Computed values

Zr3C2 (space group R-3c) was studied in r2SCAN, where its average volume per atom equals 15.5 Å3/atom.
tetragonal HgPbS₂ (space group P-4m2) (at 1.5 gigapascals) was studied in N12, where its average volume per atom equals 29.2 Å3/atom.
tetragonal Ti₄Zn (space group I4/mmm) was studied in HSEsol (remark: doubtful: it relaxed to a cell whose proportions differ from the given one's by over 8%), where its average volume per atom equals 16.2 Å3/atom.
tetragonal Nb₃Ta₄Mo (space group P4/mmm) was studied in r²SCAN+SOC, where its average volume per atom equals 17.7 Å3/atom.
Within r2SCAN, Cd2La2Sb2N (space group I4/mmm) is found to have an average volume per atom of 26.0 Å3/atom.
alpha-stannous sulfide (+2% [001] uniaxial strain) was studied in PET-OMat-S (machine-learned potential), where its average volume per atom equals 25.8 Å3/atom. In the lab, unstrained SnS (Pnma) shows a volume of 24.54 Å³/atom (diffraction).
tetragonal AgAuSn (space group I4mm) was studied in HSE06, where its average volume per atom equals 20.0 Å3/atom.
Within SevenNet-l3i5 (machine-learned potential), orthorhombic Pd₆In₃Hf₂Ga (space group Cmmm) is found to have an average volume per atom of 18.0 Å3/atom.
Within PET-MAD-S 1.6 (machine-learned potential), KAlTe2 (space group I4/mcm) is found to have an average volume per atom of 32.5 Å3/atom.
Within r2SCAN, tetragonal MgZn₄O₅ (space group I4/mmm) is found to have an average volume per atom of 9.6 Å3/atom.
Within r2SCAN, tetragonal Si₃GeSn₂ (space group I-4m2) (+1% biaxial strain parallel to (001)) is found to have an average volume per atom of 25.5 Å3/atom.
tetragonal CsNaCdSnS₄ (space group I-4) was studied in LDA, where its average volume per atom equals 26.8 Å3/atom.
orthorhombic TiAl₂Si (space group Cmcm) was studied in HSE06, where its average volume per atom equals 15.3 Å3/atom.
Within LDA, trigonal NaPbIrH₆ (space group P3m1) is found to have an average volume per atom of 10.7 Å3/atom.
Within HSE12, delta′-niobium(III) nitride (space group P6₃/mmc) (+0.8% [0001] uniaxial strain) is found to have an average volume per atom of 10.5 Å3/atom. As measured, unstrained NbN (P63/mmc) has a volume of 10.55 Å³/atom (diffraction).
Within PBEsol, tetragonal Na₃AuI₂ (space group I4/mmm) is found to have an average volume per atom of 30.7 Å3/atom.
Within r2SCAN, orthorhombic PtNiCuAl₃ (space group Amm2) is found to have an average volume per atom of 13.3 Å3/atom.
BiSc3Te6 (space group R3m) was studied in r²SCAN+rVV10, where its average volume per atom equals 31.3 Å3/atom.
Within r2SCAN, monoclinic SnPbGe₃Si₃ (space group Pm) (+1.6% biaxial strain parallel to (001)) is found to have an average volume per atom of 25.7 Å3/atom.
Ba3Al2MoO9 (space group P-3m1) (at 6 GPa) was studied in PBEsol, where its average volume per atom equals 11.7 Å3/atom.
rhombohedral rubidium iodate (RbIO₃) (space group R3m) was studied in LDA, where its average volume per atom equals 16.2 Å3/atom. As measured, RbIO3 (Pm-3m) has a volume of 18.47 Å³/atom (diffraction).
Within r2SCAN, orthorhombic TaMoCo₂ (space group Cmmm) is found to have an average volume per atom of 13.2 Å3/atom.
Within PET-OMat-S (machine-learned potential), orthorhombic TaWMo₂Si₈ (space group Pmmm) is found to have an average volume per atom of 13.9 Å3/atom.
Within HSE06, orthorhombic SnGeSSe (space group Pmmn) (at 1.5 gigapascals) is found to have an average volume per atom of 23.5 Å3/atom.